DFT results

Zn3Cd3Mg2O8 (space group P3m1, #156), +2.4% [0001] uniaxial strain, lateral dimensions fixed
functional: PBE0@PBE
theoretical band gap: 2.4 eV

MoSeTe (space group R3m, #160), [1-100]–[11-20] shear strain: +2.25%
functional: GW (G₀W₀@PBE)
theoretical band gap: 0.8 eV

Mo6WC7 (space group P-6m2, #187), +1.6% (11-20) biaxial strain, out-of-plane dimension fixed
functional: DFT (PBEsol)
theoretical band gap: 0.0 eV

Na6SbBi (space group P-6m2, #187)
functional: hybrid DFT (HSE06)
theoretical band gap: 0.5 eV

Ga3In5P3Sb5 (space group Pm, #6), -1.2% equibiaxial strain in (100)
functional: DFT (PBEsol)
theoretical band gap: 0.0 eV

Pt2GeSi (space group Pmc21), +0.8% uniaxial strain along [100]
functional: WC
theoretical band gap: 0.0 eV

cubic perovskite LAO
functional: DFT (PBEsol)
theoretical band gap: 3.4 eV
experiment: LaAlO3 (R-3c): band gap = 5.6 eV (single crystal, optical measurement)

AlYN2 (space group P4/mmm, #123)
functional: HSEsol
theoretical band gap: 1.6 eV

CdY2Se4 (space group Fd-3m, #227)
functional: PBEsol0
theoretical band gap: 2.1 eV

InNb4C3 (space group P63/mmc, #194)
functional: vdW-DF2
theoretical band gap: 0.0 eV

IrRu5MoW (space group Amm2, #38), [100]–[001] shear strain: +1.2%
functional: DFT (r2SCAN)
theoretical band gap: 0.0 eV

Ca2H3PO6 (space group P-62m, #189)
functional: DFT (r2SCAN)
theoretical band gap: 2.1 eV

InHF2 (space group P4/mmm, #123)
functional: HSE06@PBE
theoretical band gap: 2.3 eV

PtZrS4 (space group C2/m, #12), [001] axis strained uniaxially by -1.6%
functional: DFT (LDA)
theoretical band gap: 0.3 eV

Al5GaN6 (space group P-6m2, #187)
functional: r2SCAN+D3(BJ)
theoretical band gap: 3.2 eV

In2Sc3N5 (space group I4/mmm, #139), -3% equibiaxial strain in (001)
functional: PBE0
theoretical band gap: 1.9 eV

SnGeSTe (space group R3m, #160), [1-100]–[0001] shear strain: +3.38%
functional: HSE06@PBE
theoretical band gap: 0.5 eV

Y2ZrO5 (space group Cmcm)
functional: DFT (PBE)
theoretical band gap: 4.4 eV

K2TeO3 (potassium tellurite) (space group P-3, #147), -1.5% equibiaxial strain in (0001)
functional: HSE06@PBE
theoretical band gap: 4.7 eV

alpha-cesium chloride (space group Pm-3m, #221), +0.5% equibiaxial strain in (001)
functional: PBE0
theoretical band gap: 7.0 eV
experiment: unstrained CsCl (Pm-3m): band gap = 8.3 eV

ReSnSe2Te2 (space group Pm, #6), at a pressure of 1.5 GPa
functional: r2SCAN+rVV10
theoretical band gap: 0.0 eV

α-germanium telluride (space group R3m, #160), +1.6% (11-20) biaxial strain, out-of-plane dimension fixed
functional: WC
theoretical band gap: 0.4 eV
experiment: unstrained GeTe (R3m): optical gap = 0.5 eV

As2SiO5 (space group Cmc21)
functional: mBJ
theoretical band gap: 4.2 eV

RhCo3 (space group P-6m2), +2.4% uniaxial strain along [0001]
functional: DFT (PBEsol)
theoretical band gap: 0.0 eV